Simulation summary

Formula & Symmetry & Functional & Result & experiment \\
\hline
BaLiK2Br5 & Cmc2_1 & HSE06 & calculated least direct gap 5.46 eV; calculated band gap with spin-orbit coupling 5.36 eV & - \\
alpha-MoO3 & Pnma & HSE06 & calculated least direct gap 4.23 eV; calculated band gap with spin-orbit coupling 3.28 eV & band gap = 2.9 eV; MoO3 (orthorhombic alpha-MoO3, Pnma): smallest direct gap = 3.2 eV (nanostructure, diffuse reflectance spectroscopy) \\
AuMgRbSe2 & Cmme & HSE06 & calculated least direct gap 2.95 eV; calculated band gap with spin-orbit coupling 2.75 eV; calculated least direct gap with spin-orbit coupling 2.79 eV & - \\
MnPb5Sb2O11 & Cmcm & HSE06 & calculated least direct gap 2.34 eV; calculated band gap with spin-orbit coupling 2.19 eV & - \\
C10H22O2 & P21/c & HSE06 & calculated least direct gap 7.59 eV; calculated band gap with spin-orbit coupling 7.51 eV & - \\
RhPtSrO6 & P312 & HSE06 & calculated least direct gap 0.70 eV & - \\
MnSeO4 & Cmcm & HSE06 & calculated least direct gap 3.94 eV & - \\
SrHg2Br6 & C2/m & HSE06 & calculated least direct gap 2.51 eV; calculated band gap with spin-orbit coupling 2.34 eV; calculated least direct gap with spin-orbit coupling 2.45 eV & - \\
PuInF6 & Fm-3m & HSE06 & calculated least direct gap 3.46 eV & - \\
KOH·H2O & P21/c & r²SCAN & calculated least direct gap 5.20 eV & - \\
KSrCrCl6 & P-31c & r2SCAN+U+rVV10 & calculated least direct gap 3.06 eV & - \\
LaSnF5 & C2/c & HSE06 & calculated least direct gap 5.20 eV; calculated band gap with spin-orbit coupling 5.12 eV; calculated least direct gap with spin-orbit coupling 5.18 eV & - \\
AuCs3Se2 & R-3c & HSE06 & calculated least direct gap 2.86 eV; calculated band gap with spin-orbit coupling 2.73 eV; calculated least direct gap with spin-orbit coupling 2.73 eV & - \\
Co2BiCsBr8 & R-3 & r2SCAN+U+rVV10 & calculated least direct gap 2.55 eV; calculated band gap with spin-orbit coupling 1.98 eV & - \\
Sc6Ca13F43 & R3 & HSE06 & calculated least direct gap 0.46 eV & - \\
C18H24N6NiS4 & C2 & HSE06 & calculated least direct gap 2.92 eV; calculated band gap with spin-orbit coupling 2.84 eV & - \\